Calculated properties

According to MACE-MPA-0 (machine-learned potential), VCrIr3Mn3 (P-6m2, no. 187) has an elastic tensor component C44 of 84.62 GPa, a ν (Hill average) of 0.260, a longitudinal sound velocity vl (polycrystalline) of 4.908 km/s, a S-wave velocity of the polycrystalline material of 2.793 km/s and a ΘD (elastic) of 394.2 K.

At the r2SCAN meta-GGA level, L12 MnNi3 (Pm-3m) (+1% uniaxial strain along [110]) shows a volume of 11.2 Å3/atom. Experiment gives unstrained MnNi3 (Pm-3m) a volume of 11.60 Å³/atom (diffraction).

According to GGA-PBEsol, K2Li2SeTe (P4mm) (+2.4% uniaxial strain along [110]) has a volume of 26.8 Å3/atom.

According to r2SCAN meta-GGA, Li2MgHgSb2 (P-4m2, no. 115) has a volume of 24.6 Å3/atom.

At the PET-OMat-S (machine-learned potential) level, Au5SiP (P4/mmm, no. 123) shows a lowest Γ-point phonon frequency excluding acoustic modes (imaginary reported as negative) of -62.45 cm-1.

According to HSE12+SOC, CaAg2Ga3 (P6/mmm, no. 191) (remark: doubtful: the k-mesh, or the interpolation on it, may be too coarse) has an electronic density of states near the Fermi level (within about 0.2 eV) of 0.272 states/eV per atom.

At the r2SCAN meta-GGA level, Sc3Ir2Sn (P4/mmm, no. 123) shows a volume of 18.8 Å3/atom.

According to r2SCAN meta-GGA, MnAg2AuS4 (I-42m) (+0.5% biaxial strain in the (001) plane) has a cell length a of 5.687 Å, a cell length c of 10.68 Å, a mass density of 5.730 g/cc, an average nearest-neighbor distance of 2.310 Å, a shortest Mn–neighbor distance in the first coordination shell of 2.201 Å and a longest Mn–neighbour distance in the first coordination sphere of 2.201 Å.